Simulation summary

## PtW (P4/mmm, tetragonal), -4.5% strain applied along the [110] axis
optB88-vdW results
average DOS within approximately ±0.2 eV of the Fermi level: 0.701 states/eV per atom
avg. Fermi velocity vF: 4.682 10⁵ m/s
strain energy: 19.22 meV/atom
uniaxial stress σ (positive in tension): -8.146 GPa

## GaIn3Se6 (R3, rhombohedral)
vdW-DF-cx results
remark: doubtful
average DOS within approximately ±0.2 eV of the Fermi level: 0.033 states/eV per atom

## Co3Hf3Ge2Si (P-62m, hexagonal)
PBEsol results
average DOS within approximately ±0.2 eV of the Fermi level: 0.701 states/eV per atom
near-EF spin polarization: 0.83 %

## AlInAsSb (P3m1, trigonal)
LDA results
remark: doubtful
average DOS within approximately ±0.2 eV of the Fermi level: 0.043 states/eV per atom

## AgAu2Sn (F-43m)
PBE results
average DOS within approximately ±0.2 eV of the Fermi level: 0.274 states/eV per atom
avg. Fermi velocity vF: 9.425 10⁵ m/s

## Al4AgPd (P4/mmm, tetragonal)
LDA (VWN) results
average DOS within approximately ±0.2 eV of the Fermi level: 0.331 states/eV per atom

## Nb2Se2STe, sheet, on the lattice of Mo2Se2STe
PBE results
average DOS within approximately ±0.2 eV of the Fermi level: 0.843 states/eV per atom

## Fe4Ni3 (C2/m, monoclinic)
r2SCAN results
average DOS within approximately ±0.2 eV of the Fermi level: 0.670 states/eV per atom
near-EF spin polarization: -56.29 %
maximum site-projected spin moment: 3.002 μB

## FeSi (P63/mmc, hexagonal), NiAs-type starting geometry
PBEsol results
average DOS within approximately ±0.2 eV of the Fermi level: 0.910 states/eV per atom
avg. Fermi velocity vF: 3.690 10⁵ m/s
shear modulus (VRH average): 140.2 GPa
Hill-averaged Young's modulus: 349.4 GPa
ΔE (vs. P213 phase): 182.6 meV/atom
expt.: FeSi (P213): shear modulus 116.5 GPa (ultrasonic interferometry with synchrotron X-rays), Young's modulus 312 GPa (polycrystal, 273 K, flexural resonance)

## MoW7 (C2/m, monoclinic), +2.4% (001) biaxial strain
SCAN results
average DOS within approximately ±0.2 eV of the Fermi level: 0.461 states/eV per atom

## B2 AlCo (Pm-3m, cubic)
rSCAN results
average DOS within approximately ±0.2 eV of the Fermi level: 0.383 states/eV per atom
avg. Fermi velocity vF: 3.458 10⁵ m/s
near-EF spin polarization: 56.31 %
maximum site-projected spin moment: 0.150 μB

## zinc blende NbN
PBE results
average DOS within approximately ±0.2 eV of the Fermi level: 0.699 states/eV per atom
avg. Fermi velocity vF: 3.758 10⁵ m/s

## YGd (R-3m, rhombohedral)
PBE results
remark: not the ground state
average DOS within approximately ±0.2 eV of the Fermi level: 1.817 states/eV per atom
avg. Fermi velocity vF: 2.528 10⁵ m/s
near-EF spin polarization: -19.60 %
maximum site-projected spin moment: 6.899 μB

## NiCoSi4 (R-3m, rhombohedral)
PBE results
average DOS within approximately ±0.2 eV of the Fermi level: 0.195 states/eV per atom

## GaSb2P2As (P3m1)
LDA results
average DOS within approximately ±0.2 eV of the Fermi level: 0.256 states/eV per atom

## SnCdRh2 (Fm-3m, cubic)
PBE results
average DOS within approximately ±0.2 eV of the Fermi level: 0.638 states/eV per atom
avg. Fermi velocity vF: 3.704 10⁵ m/s